Compound	Symmetry	Case	Theory	Result	measured
As4Se3	R-3m, no. 166	-	r2SCAN+D3(BJ)	cell parameter a 3.748 Å; unit-cell edge length c 39.44 Å; density 5.573 g/cc; avg. NN distance rNN 2.610 Å; minimum first-shell distance around As 2.526 Å; maximum first-shell As–neighbour separation r_max 2.781 Å	-
Mg-Zn-Cd-In compound Mg4ZnCd3In4	P-43m, no. 215	-	DFT-r2SCAN	cell parameter a 6.614 Å; density 5.506 g/cc; avg. NN distance rNN 2.796 Å	-
Sr2LaAgF8	I4/mmm	-	DFT-r2SCAN	cell parameter a 5.792 Å; unit-cell edge length c 11.51 Å; density 4.935 g/cc; avg. NN distance rNN 2.456 Å	-
Sb3Te2	R-3m, no. 166	-	DFT-r2SCAN	cell parameter a 4.225 Å; unit-cell edge length c 31.42 Å; density 6.364 g/cc; avg. NN distance rNN 2.994 Å	-
MgCd4O5	I-4	-0.75% uniaxial strain along [001]	DFT-HSE06	cell parameter a 7.863 Å; unit-cell edge length c 4.942 Å; density 6.021 g/cc; avg. NN distance rNN 2.084 Å; minimum first-shell distance around Cd 2.190 Å; maximum first-shell Cd–neighbour separation r_max 2.202 Å	-
calcium rhodium gallium silicide CaRh2GaSi	I4mm, no. 107	10 GPa	DFT-r2SCAN	cell parameter a 4.063 Å; unit-cell edge length c 9.781 Å; density 7.070 g/cc; avg. NN distance rNN 2.490 Å; minimum first-shell distance around Rh 2.306 Å; maximum first-shell Rh–neighbour separation r_max 2.434 Å	-
Mg-Mn-Pt compound MgMnPt2	Pmmm, no. 47	+2.25% strain applied along the [110] axis	DFT-r2SCAN	cell parameter a 3.461 Å; b-axis length 4.203 Å; unit-cell edge length c 4.201 Å; density 12.76 g/cc; avg. NN distance rNN 2.722 Å; minimum first-shell distance around Mg 2.722 Å	-
Ba2HgO2Br2	C2/m	+1.2% uniaxial strain along [001]	DFT-r2SCAN	cell parameter a 12.16 Å; b-axis length 4.282 Å; unit-cell edge length c 8.491 Å; density 5.913 g/cc; avg. NN distance rNN 2.580 Å; minimum first-shell distance around Ba 2.587 Å	-
bismuth tantalum oxide BiTaO4	I41/a, no. 88	-	DFT-r2SCAN	cell parameter a 5.324 Å; unit-cell edge length c 11.32 Å; density 9.396 g/cc; avg. NN distance rNN 1.968 Å	BiTaO4 (phase not stated): density = 9.149 g/cm³ (from XRD lattice parameters)
TiGeSi2O8	Immm, no. 71	-1.6% biaxial strain parallel to (001)	DFT-r2SCAN	cell parameter a 5.493 Å; b-axis length 6.021 Å; unit-cell edge length c 6.220 Å; density 4.918 g/cc; avg. NN distance rNN 1.786 Å; minimum first-shell distance around Ge 1.834 Å	-
Cs2TeI4	I4/mmm, no. 139	-	DFT-HSE06	cell parameter a 8.687 Å; unit-cell edge length c 10.31 Å; density 3.846 g/cc; avg. NN distance rNN 3.268 Å	-
L12 Ni3Sn	-	-	DFT-r2SCAN	cell parameter a 3.688 Å; density 9.757 g/cc; avg. NN distance rNN 2.608 Å; minimum pair distance r_min around Sn sites 2.608 Å	a = 3.734 Å (single crystal, single-crystal X-ray diffraction)